First-principles data

LaScPb [I4/mmm] | LDA+SOC | electronic density of states near the Fermi level (within about 0.2 eV) 1.598 states/eV per atom
CdZnO2 [P3m1], +2% uniaxial strain along [0001] | PBE+D3(BJ) | theoretical band gap 0.0 eV
ZrSe$_{2}$ (zirconium diselenide) [P4$_{2}$/nmc] | DFT-PBEsol | atomic volume 23 Å³ per atom
Cu$_{2}$H$_{2}$OS [Pm] | DFT-PBE (remark: without LO-TO splitting) | highest optical phonon frequency at Γ 3607 cm^-1
Ge$_{2}$LaNi$_{2}$ [I4/mmm], ε_[001] = +1%, uniaxial | DFT-PBEsol | lowest Γ-point phonon frequency excluding acoustic modes (imaginary reported as negative) 32.29 cm^-1
Hg$_{3}$Se$_{2}$Te [Imm2] | SevenNet-l3i5 (machine-learned potential) | atomic volume 33 Å³ per atom
InGaAl2O6 [R3], +1.6% biaxial strain in the (0001) plane, other dimensions held | DFT-PBE | ΔE vs. the undeformed cell 7.553 meV atom⁻¹ | half-trace of the in-plane stress tensor (compression negative) 7.739 GPa
CO$_{8}$Sn$_{3}$ [R3m] | DFT-PBE | m$_{h}$* (harmonic average over directions) 4.064 m_e
AsCa$_{2}$H [P4/mmm] | HSE06+SOC (remark: doubtful: the step to a band edge, which was taken from another method's bands, may not hold here) | theoretical minimum vertical band gap 1.041 eV
C$_{2}$CdO$_{6}$Zn [R$\bar{3}$] | HSE06@PBE | theoretical minimum vertical band gap 5.811 eV
MoS$_{2}$Se$_{2}$W [Pm], -1.5% isotropic strain within the (001) plane | HSE06@PBE | theoretical band gap 1.2 eV; vs lab value: MoS2Se2W (alloy, P63/mmc): optical gap 1.74 eV (nanostructure, UV-Vis absorbance)
simple cubic antimony, under 0.5 GPa | DFT (LDA) | atomic volume 28 Å³ per atom; vs lab value: Sb (Pm-3m) at ambient pressure: volume 31.55 Å³/atom (diffraction)
AlGaInP$_{3}$ [Imm2], (001) plane strained biaxially by +3%, remaining dimensions unchanged | DFT-r2SCAN | average electron effective mass 0.15 m_e
Sc4GaN5 [C2/m] | DFT-PBE | average electron effective mass 0.30 m_e
Ge$_{5}$Pb$_{3}$ [Pmm2] | DFT-r2SCAN | atomic volume 29 Å³ per atom
CoTeVO6 [P42nm] | PBE+U | atomic volume 11 Å³ per atom